formula	symmetry	case	theory	volume [Å³ per atom]	lab value
Al₄As₄PSb	Imm2	-	r2SCAN-L	24.2	-
Al₃Ni₃Si	R-3m	-	HSE	12.7	-
FeHfRhTl	F-43m	-	LDA	15.4	-
Mg5Ag6Pb	Immm	-	HSE	19.3	-
In3SiN	Cmcm	-	GGA-PBEsol	18.8	-
TiMoReS6	Cm	-	rev-vdW-DF2	17.8	-
AgCuSe₄SnZn	P1	-	GGA-PBEsol	24.2	-
stannite Cu2ZnSiTe4	I-42m	-	GGA-PBEsol	26.0	-
MoNi₃Pt₄	I4/mmm	at 6 GPa	PET-OMat-S (machine-learned potential)	13.5	-
Co₂CuSn₄	C2/m	-	GGA-PBEsol	19.8	-
Au2SO3	P21/c	-	r²SCAN	16.5	-
Bi₈Te₃	R-3m	-3% uniaxial strain along [0001]	r2SCAN+D3(BJ)	34.6	-
F₆LuW	Fm-3m	-	mBEEF	18.2	-
CaGe₂O₅	P-1	-	PET-OMat-S (machine-learned potential)	11.9	volume 11.35 Å³/atom (diffraction)
F	Cmce	-	r2SCAN+D3(BJ)	13.9	-
EuRbSe₂	R-3m	-	SevenNet-0 (machine-learned potential)	33.3	-
rutile SnO2	P42/mnm	-	r²SCAN	12.1	volume 11.92 Å³/atom (diffraction)
FeSi₂Ti₂	P4/mbm	-	GGA-PBEsol	13.5	-
As₄Co₃IrTi₄	P-43m	-	HSE	14.8	-
LiS₈	Cm	at 4.5 GPa	PET-MAD-S 1.6 (machine-learned potential)	19.6	-
MnB4	Pnnm	+0.75% uniaxial strain along [100]	GGA-PBEsol	7.2	unstrained MnB4 (C2/m): volume 7.33 Å³/atom (diffraction)
Ag₂CuIn₄	C2/m	at 3 GPa	PET-OMat-S (machine-learned potential)	21.0	-
AgHf₄In₃	I4/mmm	-	PET-OMat-S (machine-learned potential)	21.1	-
Ga₂InN₅Sc₂	R3m	at 3 GPa	r²SCAN	10.8	-
Pb₇Se₃Te₄	R-3m	-	SCAN	32.0	-
CdGeI₄	C2/m	at 8 GPa	rev-vdW-DF2	28.8	-
FeMgSc₂	P4/mmm	+1% biaxial strain in the (001) plane	AM05	19.0	-
HfPd₈	I4/mmm	-	GFN1-xTB (tight binding)	16.6	-
ZrNbMo2Cr4C4	I4mm	at 2.5 GPa	r2SCAN+SOC	11.4	-
CoPd	R-3m	at 10 GPa	SevenNet-0 (machine-learned potential)	12.8	-
Ge₂SiZr	Pmm2	-	HSE	25.8	-
Ca₄GeNi₄Si₃	R3	+1.5% biaxial strain in the (0001) plane	HISS	19.4	-